Computed values

## Cu2SiTe3 in Cmc2_1, #36
GW (G0W0 from r2SCAN) results
calculated lowest direct bandgap: 1.189 eV

## In5Al3P5As3 in P3m1, #156
rSCAN results
calculated lowest direct bandgap: 1.115 eV

## Ca4AsSeSCl in I-4m2, #119, +0.5% uniaxial deformation along [100]
HSE06 results
calculated lowest direct bandgap: 2.274 eV

## AgAsSe2 in R3m, #160, keeping the NaAsSe2 lattice
PBE0 results
calculated lowest direct bandgap: 1.641 eV
experiment: unstrained AgAsSe2 (rocksalt (B1), Fm-3m): band gap = 0.9 eV

## Cu2ZnGeSeSTe2 in Cm, #8
HISS results
remark: doubtful
calculated lowest direct bandgap: 0.911 eV

## AsSI in P3m1
LAK results
calculated lowest direct bandgap: 1.838 eV

## Al4AsSb3 in R3m, #160, keeping the Ga4AsSb3 lattice
HSEsol+SOC results
calculated lowest direct bandgap: 0.858 eV

## Cu4Hg2SiGeS8 in Pm
r2SCAN results
calculated lowest direct bandgap: 0.549 eV

## wurtzite gallium(III) phosphide in P6_3mc, #186, -2.25% equibiaxial strain in (11-20)
r2SCAN results
calculated lowest direct bandgap: 1.501 eV
experiment: GaP (P63mc): band gap = 2.19 eV (nanostructure, film, 10 K, photoluminescence excitation)

## Ga2BiAsO8 in Cmmm
HSE06 results
calculated lowest direct bandgap: 1.408 eV

## SrTiN2 in R-3m, #166
HSE06 results
remark: doubtful
calculated lowest direct bandgap: 1.557 eV
experiment: SrTiN2 (P4/nmm): band gap = 1.63 eV (polycrystal, optical absorption edge)

## indium sulphide in C2/m, #12, +3% equibiaxial strain in (001)
CAM-B3LYP+SOC results
calculated lowest direct bandgap: 4.386 eV
experiment: unstrained In2S3 (β, tetragonal, spinel type, I41/amd): smallest direct gap = 2.03 eV

## Li2TaNb5O16 in P1, #1
LDA results
calculated lowest direct bandgap: 2.955 eV

## hexagonal lithium peroxide, +1.5% shear, axes [0001] and [11-20]
PBE0 results
calculated lowest direct bandgap: 5.127 eV
experiment: unstrained LiO (P63/mmc): optical gap = 3.0 eV (powder, 295 K, UV/Vis diffuse reflectance)

## NaAsS2 in Pm, #6
B1WC results
calculated lowest direct bandgap: 1.079 eV
experiment: NaAsS2 (P21/c): band gap = 2.23 eV

## LiNbO3-type zinc metagermanate, -1% uniaxial deformation along [11-20]
HSE06 results
calculated lowest direct bandgap: 3.701 eV

## Ga5AsSb4 in I-4m2, #119
r2SCAN0 results
calculated lowest direct bandgap: 1.289 eV
experiment: GaAs0.2Sb0.8 (alloy, F-43m): band gap = 0.68 eV (polycrystal, 300 K, optical)

## LiNbSeO6 in R3, #146
TASK results
calculated lowest direct bandgap: 2.876 eV

## Si2CN4 in Aea2, #41
LDA results
calculated lowest direct bandgap: 4.270 eV

## KAlSiO4 in I-4, #82, +1.2% equibiaxial strain in (110)
HSE06 results
calculated lowest direct bandgap: 6.364 eV

## CsTlLi2Sn2S4 in Cm
PBE0 results
remark: doubtful: it relaxed to a cell whose proportions differ from the given one's by over 8%
calculated lowest direct bandgap: 2.678 eV

## Cs2Y2S3Te in P3m1, #156, -3% equibiaxial strain in (0001)
LDA (VWN) results
calculated lowest direct bandgap: 1.047 eV

## Mg2OS in Pmmn, #59
PBEsol results
calculated lowest direct bandgap: 3.193 eV

## KGaSe2 in I-42d
HSE06 results
calculated lowest direct bandgap: 2.787 eV
orientationally averaged effective hole mass (harmonic average): 0.627 m₀